Formula  Space group  Case  Method  Result  experimental value
monoclinic IrTeBr  C2/m  -  r2SCAN+D4  net magnetic moment 0.00 μB/atom  -
LiCrF5  C2/c  -  r2SCAN+U  largest atomic moment 1.61 μB; magnetisation 0.00 T; lead of parallel spins over the best other order -3 meV per magnetic atom  -
trigonal CaMgBiI  P-3m1  -  HSE06  calculated band gap 1.91 eV  -
monoclinic CuMnF6  P2/c  -  r²SCAN  volume 11.6 Å³/atom  -
tetragonal CsZn4As3  P4/mmm  -  HSE06  calculated least direct gap 0.59 eV  -
orthorhombic Nb3Co4Si4  Immm  -  GGA-PBE  calculated band gap 0.00 eV  -
monoclinic NiMnC2N2  Cm  -  the learned potential PET-OMATPES, at its own relaxed structure and not DFT's  volume in a learned potential, at its own relaxed structure 12.35 Å³ per atom; formation energy in a learned potential, at its own relaxed structures 0.146 eV per atom; energy above rivals in a learned potential, at its own relaxed structures 362 meV per atom  -
tetragonal Be2AlF7  P-4m2  -  HSE06  calculated band gap 10.48 eV  -
BaTeO3  P21/m  -  r2SCANh  calculated least direct gap 3.88 eV; density 5.57 g/cm³; energy above competing phases -30 meV/atom  smallest direct gap = 3.8 eV (powder, diffuse reflectance)
tetragonal Tl2CdGeSe4  I-42m  start: r²SCAN  G0W0@r2SCAN  least direct gap by G0W0 from r2SCAN 1.55 eV; excess of the least direct gap over the band gap by G0W0 from r2SCAN 0.00 eV  band gap = 1.71 eV (tetragonal)
trigonal Y2PtI2  P-3m1  -  r2SCAN+rVV10  volume 31.4 Å³/atom  -
Cs2NaTlF6  Fm-3m  -  HSE06  calculated band gap 5.70 eV  -
Cd2Hf3O8  C2/m  -  r2SCANh  net magnetic moment 0.00 μB/atom  -
tetragonal ScHf3AuZn  P4mm  -  r²SCAN  bulk modulus 113 GPa  -
tetragonal Cs2CuAuH6  I4/mmm  -  HSE06  calculated band gap 3.01 eV  -
hexagonal Sc3Pd3BeSi2  P-62m  -  r²SCAN  volume 15.8 Å³/atom  -